W₁₃Mo₃ (Amm2, #38); DFT (r2SCAN); B_0 311 GPa
Sr3Ta4O12 (Im-3); r2SCAN+rVV10; average volume per atom 13 Å³ per atom
rutile SnO₂; r2SCAN+rVV10; B_0 213 GPa; vs lab value: bulk modulus = 212.3 GPa (single crystal, 298 K, ultrasonic pulse superposition)
ScMg₁₁Zn (C2/m, #12); DFT (r2SCAN); calculated band gap E_g 0.0 eV